ordered Sc0.875Ga0.125N [Cmmm, orthorhombic] / r²SCAN (remark: doubtful) / mean electron effective mass: 0.28 electron masses
alpha-WP2, under biaxial strain of -3% in the (100) plane / PET-OMat-S (machine-learned potential) / volume: 14 Å³ per atom [experimental value: unstrained WP2 (C2/m): volume 14.60 Å³/atom (diffraction)]
strontium vanadium tungsten oxide (Sr2VWO6) [Fm-3m, cubic] / HISS (remark: not the ground state; doubtful: the cell isn't fully relaxed) / net magnetic moment: 0.3 μB per atom
TiPtS3Se [P3m1, trigonal], under biaxial strain of -1.6% in the (0001) plane / rVV10 / lowest optical phonon at the zone centre (negative if imaginary): 33.53 cm⁻¹
Mg2SiO4 [P-3m1, trigonal], +3.6% strain applied along the [11-20] axis / LDA / calculated band gap: 4.6 eV [experimental value: unstrained Mg2SiO4 (forsterite, Pnma): band gap 7.8 eV]
sodium strontium cadmium chloride (Na2SrCdCl6) [Fm-3m, cubic] / optB88-vdW / calculated smallest direct gap: 3.540 eV
V5Ir intermetallic [Cmmm, orthorhombic] / r²SCAN+SOC / volume: 13 Å³ per atom
lithium yttrium sulfide (LiYS2) [I-42d, tetragonal] / LDA (remark: doubtful) / hole mass (harmonic mean over directions): 2.175 m_e